Computed values

Crystal, Symmetry, Case, Method, Result, experimental value
SrAgBr6, P-1, -, DFT (PBEsol), a 4.662 Å; unit-cell parameter b 7.552 Å; unit-cell edge length c 7.860 Å; D_calc 4.080 g/cm^3; average nearest-neighbor distance 2.611 Å; mean nearest-neighbour (NN) separation for bromine 2.542 Å, -
AgInSn, P42/mmc, -, HSE06 hybrid DFT, mean atomic volume 24.9 Å³/atom, -
Ca2Mg4Pd3Pt, Amm2, -, r2SCAN meta-GGA, E_form -0.64 eV atom⁻¹, -
zircon-type LuVO4, I41/amd, -, AM05, mean atomic volume 12.8 Å³/atom, "volume = 12.80 Å³/atom (298 K, diffraction)"
Zn3SSeTe, Cm, -, HSE06 hybrid DFT, theoretical bandgap energy 2.05 eV, -
Co2AgAl, P3m1, "+2% uniaxial strain along [1-100], other dimensions held", r2SCAN meta-GGA, min. optical phonon freq. at Γ (imag. as negative) 65.58 cm-1, -
lead metastannate, Pnma, -, SevenNet-l3i5 (machine-learned potential), mean atomic volume 14.1 Å³/atom, PbSnO3 (Fd-3m): volume = 15.39 Å³/atom (diffraction)
KAlSeTe, I212121, "+3.6% [010] uniaxial strain, lateral dimensions fixed", DFT (PBEsol), E(ε) − E(0) 6.290 meV/atom; tension-positive uniaxial stress 1.690 GPa, -
Mg2SnSe4, I-42m, -, PET-OMat-S (machine-learned potential), min. optical phonon freq. at Γ (imag. as negative) 63.85 cm-1, -
ordered Cd0.25Zn0.25Hg0.5Se0.75Te0.25, Cm, -, WC, E_form -0.34 eV atom⁻¹, -
Sc6As3TeSe2, C2/m, -, DFT (PBEsol), density of states N(E) averaged over approximately E_F ± 0.4 eV 0.425 states/eV per atom; polycrystalline shear modulus in the Voigt-Reuss-Hill approximation 53.63 GPa; VRH Young's modulus 133.1 GPa; highest phonon frequency at q = 0 for the cell used in the calculation 282.1 cm-1; ΔH_mix relative to Sc2AsSe (R-3m) and Sc2AsTe (R-3m) 12.63 meV/atom; ν_VRH 0.241, -
Rh5Ge3, Cmmm, -, PET-OMat-S (machine-learned potential), polycrystalline shear modulus in the Voigt-Reuss-Hill approximation 73.52 GPa; VRH Young's modulus 194.6 GPa; ν_VRH 0.324; longitudinal wave speed c_L in a polycrystal 5.165 km s⁻¹; polycrystalline transverse sound velocity 2.637 km s⁻¹; elastic Debye temperature θ_D 361.7 K, -